When zinc-blende aluminum arsenide is calculated with r2SCAN+D4 (remark: without LO-TO splitting), the top optical phonon is 362 cm⁻¹. Experimentally, AlAs (F-43m) has a highest zone-centre phonon of 363 cm⁻¹ (zinc blende, Raman).
When L12 ZrRh3 is calculated with rev-vdW-DF2, the lattice constant a is 3.933 Å. In experiments on it, a = 3.928 Å (Cu3Au-type, zirconium-rich limit of homogeneity range).
When Tl2Cu2SnS4 in #72 is calculated with PBEsol, the volume is 21.9 Å³ per atom. When it is measured, the volume is 22.58 Å³/atom (175 K, diffraction).
When BaGd2ZnO5 in #62 is calculated with LDA, the spin moment of Gd is 6.76 μB.
We ran rev-vdW-DF2 on beta-magnesium silicide and found that its volume is 21.3 Å³ per atom. Experiment gives it a volume of 21.34 Å³/atom (diffraction).
We ran HSE06+D3 on modified-fluorite ruthenium(IV) oxide and found that its calculated least direct gap is 1.43 eV.
When gamma-nickel(II) orthosilicate is calculated with r2SCAN+D4 (remark: in its own antiferromagnetic order), the net moment is 0.00 μB per atom.
We ran HSEsol on sodium nitrite in #44 and found that its calculated band gap is 4.45 eV. In experiments on it, the optical gap is 3.14 eV (single crystal, 298 K, approximate, optical absorption edge).
When zircon-type yttrium orthovanadate is calculated with LDA (remark: without LO-TO splitting), the top optical phonon is 921 cm⁻¹. Experimentally, it has a highest zone-centre phonon of 890 cm⁻¹ (spontaneous Raman).
When cerium orthovanadate in #141 is calculated with revPBE, the elastic constant C33 is 251 GPa, the elastic constant C44 is 37.0 GPa and the elastic constant C66 is 11.9 GPa.
We ran PBE on Ca3Cr2Si3O12 in #230 and found that its lattice constant a is 12.112 Å. When it is measured, a = 11.999 Å (garnet, 299 K, X-ray diffraction).
When B2 ScRh in #221 is calculated with optB88-vdW, the lattice constant a is 3.217 Å. Experimentally, it has a = 3.206 Å (CsCl type).
We ran PBEsol on NaCaB5O6(OH)6·5H2O in #2 and found that its energy of formation is -1.72 eV per atom.
When orthorhombic gadolinium scandate is calculated with RPBE (remark: in its own antiferromagnetic order), the net moment is 0.00 μB per atom.
We ran PBE on B20 manganese monosilicide and found that its spin moment of Mn is 0.99 μB. In the lab, MnSi (P213) shows an ordered moment of 0.4 μB (cubic B20, for Mn, helimagnetic ordered state).
When Ga2SnGeS6 in #43 is calculated with r2SCAN0, the calculated band gap is 3.04 eV.
When Heusler Ni2HfAl in #225 is calculated with HSE06+D3, the net moment is 0.15 μB per atom.
When B20 iron germanide is calculated with r2SCAN (remark: in its own antiferromagnetic order), the net moment is 0.00 μB per atom. In experiments on it, the saturation moment per atom is 0.5 μB (B20, bulk, field-saturated helimagnet).
When HgIn2Te4 in #121 (cell and ions relaxed in r2SCAN+rVV10) is calculated with r2SCAN (remark: of the electrons alone, at long wavelengths), the refractive index is 3.14 and the birefringence is 0.0288.
We ran r2SCAN+D3 on face-centered cubic strontium and found that its volume is 56.0 Å³ per atom. In the lab, it shows a volume of 56.32 Å³/atom (diffraction).
When lanthanum copper oxysulfide in #129 is calculated with PBE0, the energy of formation is -2.25 eV per atom.
When rhenium tetraboride in #194 is calculated with BLYP, the elastic constant C33 is 933 GPa, the elastic constant C44 is 138 GPa and the elastic constant C66 is 210 GPa.
When zincblende magnesium sulphide is calculated with vdW-DF3-opt2, the lattice constant a is 5.664 Å. When it is measured, a = 5.62 Å (zincblende).
When CdSc2S4 in Fd-3m is calculated with r2SCAN, the volume is 22.3 Å³ per atom.